crystal & symmetry & system & theory & remark & result & expt. \\
\hline
Ti₂MgO₄ & Cmcm & - & revPBE & - & ΔE_f -2.74 eV per atom & - \\
NbTaAsP & Imm2 & - & r2SCAN & - & a-axis lattice constant 3.376 Å; b 3.403 Å; lattice parameter c 11.61 Å; mass per unit volume 9.459 g/cm^3; avg. NN distance r_NN 2.555 Å; shortest interatomic distance 2.526 Å & - \\
hexagonal Li₃P & P6₃/mmc & As(P) center, under +2% of biaxial strain in the (0001) plane, 1 in 18 & MACE-MPA-0 (machine-learned potential) & - & energy of substitution 0.02 eV & - \\
ordered InP₀.₂₅As₀.₇₅ & Pm & - & r2SCAN & - & theoretical band gap 0.33 eV & - \\
In₆Se₅S & Cm & atomically thin sheet, 2 layers & r2SCAN+D3(BJ) & - & CBM effective mass 0.18 m_0 & - \\
SrCa4S5 & R-3m & (11-20) surface, 8.1 Å film & PBEsol & - & avg. NN distance r_NN 2.724 Å; film thickness t from the outermost nuclear positions 6.175 Å; shortest interatomic distance 2.681 Å & - \\
ordered Ta₀.₈Nb₀.₂C (100) surface & C2/m & 9.1 Å film & PET-OMAD-S (machine-learned potential) & - & γ_surf 3.69 J/m² & - \\
MnLi₂Na₄Cl₈ & I4/mmm & - & PBE & - & mass per unit volume 2.176 g/cm^3; avg. NN distance r_NN 2.669 Å; a-axis lattice constant 7.825 Å; lattice parameter c 11.07 Å; mean nearest-neighbour (NN) distance of sodium for a coordination number of 6 2.773 Å; mean nearest-neighbour (NN) distance of lithium for a coordination number of 6 2.772 Å & - \\
BiBaLi (112̄0) surface & P6̄m2 & 9.7 Å film & PBEsol & - & E_vac − E_VBM 2.80 eV & - \\
ordered ZnSe₀.₅Te₀.₅ (112̄0) surface & P3m1 & 4.1 Å film & LDA & - & avg. NN distance r_NN 2.393 Å; film thickness t from the outermost nuclear positions 2.729 Å; shortest interatomic distance 2.344 Å & - \\
RhO₂ & P4₂/mnm & - & optB86b-vdW & - & density of electronic states g(E) within roughly 0.4 eV on either side of the Fermi level 0.581 states/eV per atom & - \\
MoZrHf₂Se₄Te₄ & - & atomically thin sheet & HSE06 & doubtful & maximum spin magnetic moment on a single atom 0.499 Bohr magnetons & - \\
full-Heusler FeCo₂Si (110) surface & - & 7.9 Å film & PBE & - & γ_surf 1.90 J/m² & - \\
Al₂Cr₃Ti₃C₄ & P3m1 & Nb(Ti) center (site 3 of 3), 16.7% Nb & LDA & - & density of electronic states g(E) within roughly 0.4 eV on either side of the Fermi level 0.710 states/eV per atom; spin polarization P close to the Fermi level 19.29 %; total magnetic moment per cell 4.485 Bohr magnetons; maximum spin magnetic moment on a single atom 1.091 Bohr magnetons & - \\
LiSbO₂ & P4mm & atomically thin sheet, 3 layers & r2SCAN & doubtful & electron affinity (EA) 3.27 eV & - \\
Cu₄SiGeO₈ & I4̄m2 & - & PBE+D3 & - & density of electronic states g(E) within roughly 0.4 eV on either side of the Fermi level 0.514 states/eV per atom & - \\
HfOS (001) surface & P2₁3 & 8.4 Å film & HSE06@PBE & - & E_vac − E_VBM 5.78 eV & - \\
sulvanite-type TaCu₃S₄ & - & - & PBEsol & - & ΔE_f -0.63 eV per atom & - \\
Zn₄Hg₃MgS₈ & R3m & - & PET-OMAD-S (machine-learned potential) & - & stiffness matrix element C44 20.31 GPa; highest phonon frequency at q = 0 for the cell used in the calculation 358.4 cm-1; HgZnS₂–MgZnS₂ mixing energy (R3m endmembers as reference) -0.600 meV/atom; Poisson's ratio from the Hill-averaged bulk and shear moduli 0.343; v_L (polycrystal) 4.189 km/s; transverse elastic wave velocity in the polycrystal 2.049 km/s & - \\
BiNaS₂ (112̄0) surface & R3̄m & 8.0 Å film & HSE06@PBE & - & theoretical E_g^dir 2.667 eV & BiNaS2 (alloy, Fm-3m): band gap 1.4 eV (nanostructure, optical absorption) \\
ordered Zr₀.₂₅Ti₁.₇₅N & Amm2 & - & PBE & - & theoretical band gap 0.00 eV & - \\
Ni4GeSi & Pmn21 & - & PBEsol & - & a-axis lattice constant 3.732 Å; b 5.006 Å; lattice parameter c 7.093 Å; mass per unit volume 8.407 g/cm^3; avg. NN distance r_NN 2.323 Å; shortest interatomic distance 2.298 Å & - \\
GaS & R3m & sheet, 2 layers & PBE+D3 & - & theoretical band gap 2.13 eV & GaS (3-layer polytype, R3m): band gap 2.53 eV (nanostructure, optical) \\
L12 LaTl3 & Pm-3m & - & PBE & doubtful: it includes the strain energy of another functional's geometry & ΔE_f -0.32 eV per atom & formation enthalpy -181 kJ/mol (AuCu3 type, 298 K, calorimetry) \\